First-principles data

According to r2SCAN+U, MnMoCl6 (R-3) has a largest atomic moment of 4.48 μB, a magnetisation of 0.19 T and a lead of parallel spins over the best other order of -26 meV per magnetic atom. At the r2SCAN meta-GGA level, CePtSi (Pnma) shows a largest atomic moment of 0.73 μB, a magnetisation of 0.00 T, a size of the spin polarisation at Fermi level of 0.0 % and a lead of parallel spins over the best other order of -13 meV per magnetic atom. According to r2SCAN meta-GGA, HfCoB4 (Cmmm) has a largest atomic moment of 0.38 μB, a magnetisation of 0.00 T, a size of the spin polarisation at Fermi level of 0.0 % and a lead of parallel spins over the best other order of -1 meV per magnetic atom. At the r2SCAN+rVV10 level, Cs2NaNiO4 (P21/m) shows a largest atomic moment of 2.10 μB, a magnetisation of 0.00 T and a lead of parallel spins over the best other order of -16 meV per magnetic atom. In experiments on Cs3Fe2Cl9 (P63/mmc), the ordered moment is 4.23 μB (for Fe, at 1.6 K, by neutron diffraction, on a powder). At the r2SCAN+U+rVV10 level, Cs3Fe2Cl9 (P-3m1) shows a largest atomic moment of 3.98 μB, a magnetisation of 0.00 T and a lead of parallel spins over the best other order of -64 meV per magnetic atom. At the DFT (PBE) level, EuSi2O5 (C2/c) shows a largest atomic moment of 6.65 μB, a magnetisation of 0.93 T, a size of the spin polarisation at Fermi level of 83 % and a lead of parallel spins over the best other order of 0.0 meV per magnetic atom. At the r2SCAN meta-GGA level, RbNiFeF6 (P-6m2) shows a largest atomic moment of 3.93 μB, a magnetisation of 0.00 T and a lead of parallel spins over the best other order of -59 meV per magnetic atom. At the r2SCAN+U level, Rb2MoTeF5 (P1) shows a largest atomic moment of 1.45 μB, a magnetisation of 0.00 T and a lead of parallel spins over the best other order of -3 meV per magnetic atom. According to r2SCAN meta-GGA, CoIr5 (P4/nmm) has a largest atomic moment of 2.10 μB, a magnetisation of 0.00 T, a size of the spin polarisation at Fermi level of 0.0 % and a lead of parallel spins over the best other order of -14 meV per magnetic atom. At the r2SCAN meta-GGA level, Na2FeCuAs2 (P-4m2) shows a largest atomic moment of 3.19 μB, a magnetisation of 0.00 T and a lead of parallel spins over the best other order of -297 meV per magnetic atom. At the r2SCAN meta-GGA level, Sr2CoMnO6 (I4/mmm) shows a largest atomic moment of 2.93 μB, a magnetisation of 0.80 T, a size of the spin polarisation at Fermi level of 41 % and a lead of parallel spins over the best other order of 8 meV per magnetic atom. At the DFT (PBE) level, GdPdHg (P-62m) shows a largest atomic moment of 6.97 μB, a magnetisation of 0.00 T, a size of the spin polarisation at Fermi level of 0.0 % and a lead of parallel spins over the best other order of -3 meV per magnetic atom.